DFT results

| Crystal | Symmetry | Functional | Result | measured |
|---|---|---|---|---|
| 2H-SiC | P63mc | r2SCAN+rVV10 | highest Γ-point phonon frequency without LO–TO splitting 848 cm^-1; phonon frequency ω of the strongest Raman-active mode with 700 < ω < 1400 cm⁻¹ 776 cm^-1; Raman scattering efficiency of the strongest peak in the 700–1400 cm⁻¹ range 73.0 10⁻⁹ per cm and steradian; fraction of the full spectrum's integrated Raman intensity due to the strongest line from 700 to 1400 cm⁻¹ 49 %; differential Raman cross-section per unit volume summed over all non-LO lines between 700 and 1400 cm⁻¹ 146.2 10⁻⁹ per cm and steradian | SiC (3C (zinc blende), F-43m): highest zone-centre phonon = 797.5 cm⁻¹ (292 K, FTIR reflectance) |
| orthorhombic In3Zr2Sc3 | Immm, no. 71 | r2SCAN | highest Γ-point phonon frequency without LO–TO splitting 239 cm^-1; lowest optical phonon frequency 78 cm^-1; RMS phonon frequency 153 cm^-1 | - |
| TiMoC2 | P63/mmc | r2SCAN | highest Γ-point phonon frequency without LO–TO splitting 751 cm^-1; lowest optical phonon frequency 146 cm^-1; RMS phonon frequency 472 cm^-1 | - |
| orthorhombic ZnMg14CuO16 | Pmmm, no. 47 | r2SCAN+U | highest Γ-point phonon frequency without LO–TO splitting 627 cm^-1; ratio of strongest-line to total infrared intensity (I_max/I_tot) 27 %; maximum IR mode intensity 5202 km/mol per formula unit; total IR intensity per unit volume 64.52 km/mol per Å³; frequency of the most intense IR-active mode 391 cm^-1 | - |
| tetragonal chromium orthoniobate | I41md, no. 109 | r2SCAN+U | highest Γ-point phonon frequency without LO–TO splitting 828 cm^-1; ratio of strongest-line to total infrared intensity (I_max/I_tot) 22 %; maximum IR mode intensity 2043 km/mol per formula unit; total IR intensity per unit volume 141.78 km/mol per Å³; frequency of the most intense IR-active mode 337 cm^-1 | - |
| tetragonal zinc aluminum telluride | I-4, no. 82 | r2SCAN+rVV10 | highest Γ-point phonon frequency without LO–TO splitting 330 cm^-1; phonon frequency ω of the strongest Raman-active mode with 120 < ω < 400 cm⁻¹ 133 cm^-1; Raman scattering efficiency of the strongest peak in the 120–400 cm⁻¹ range 234.1 10⁻⁹ per cm and steradian; fraction of the full spectrum's integrated Raman intensity due to the strongest line from 120 to 400 cm⁻¹ 4 %; differential Raman cross-section per unit volume summed over all non-LO lines between 120 and 400 cm⁻¹ 538.9 10⁻⁹ per cm and steradian | - |
| orthorhombic iron monoxide | Immm, no. 71 | r2SCAN+U | highest Γ-point phonon frequency without LO–TO splitting 345 cm^-1; ratio of strongest-line to total infrared intensity (I_max/I_tot) 38 %; maximum IR mode intensity 478 km/mol per formula unit; total IR intensity per unit volume 62.46 km/mol per Å³ | FeO (rock salt, Fm-3m): highest zone-centre phonon = 320 cm⁻¹ (inelastic neutron scattering) |
| monoclinic Cu2VO7As | Cm, no. 8 | r2SCAN+U | highest Γ-point phonon frequency without LO–TO splitting 987 cm^-1; ratio of strongest-line to total infrared intensity (I_max/I_tot) 17 %; maximum IR mode intensity 1543 km/mol per formula unit; total IR intensity per unit volume 68.40 km/mol per Å³ | - |
| tetragonal CsPO2N2H4 | P43212, no. 96 | r2SCAN | highest Γ-point phonon frequency without LO–TO splitting 3473 cm^-1; Raman scattering efficiency of the strongest peak in the 700–1400 cm⁻¹ range 28.6 10⁻⁹ per cm and steradian; fraction of the full spectrum's integrated Raman intensity due to the strongest line from 700 to 1400 cm⁻¹ 9 %; differential Raman cross-section per unit volume summed over all non-LO lines between 700 and 1400 cm⁻¹ 82.3 10⁻⁹ per cm and steradian | - |
| BaAu3Zn2 | Cmcm | r2SCAN | highest Γ-point phonon frequency without LO–TO splitting 205 cm^-1; lowest optical phonon frequency 47 cm^-1; in-phase vibration frequency of Ba and its periodic replicas 76.5 cm^-1 | - |
| hexagonal GaMg2 | P-62c, no. 190 | r2SCAN | highest Γ-point phonon frequency without LO–TO splitting 274 cm^-1 | - |
| orthorhombic Lu2BaO4 | Pnma, no. 62 | r2SCAN | highest Γ-point phonon frequency without LO–TO splitting 581 cm^-1; Raman scattering efficiency of the strongest peak in the 120–400 cm⁻¹ range 21.8 10⁻⁹ per cm and steradian; fraction of the full spectrum's integrated Raman intensity due to the strongest line from 120 to 400 cm⁻¹ 13 %; differential Raman cross-section per unit volume summed over all non-LO lines between 120 and 400 cm⁻¹ 112.5 10⁻⁹ per cm and steradian | - |